Calculated properties

* LaPt$_{3}$Si (No. 6), neutral La vacancy, 30-atom supercell, elemental reference states: PBE (remark: doubtful: it includes the strain energy of another functional's geometry) energy of formation 4.3 eV
* SnO$_{2}$ (tin dioxide) (No. 152), (0001) slab, d$_{slab}$ = 10.4 Å: PBE+D3(BJ) ionisation energy 7.2 eV [expt.: SnO2 (rutile, P42/mnm): ionisation energy 8.5 eV]
* Zr$_{3}$GeO$_{8}$ (No. 121): PBEsol formation energy from the elements -3.1 eV/atom
* ordered Hf$_{0.5}$Zr$_{0.5}$O$_{2}$ (010) (No. 7), d$_{slab}$ = 5.2 Å: r2SCAN ionisation energy 7.6 eV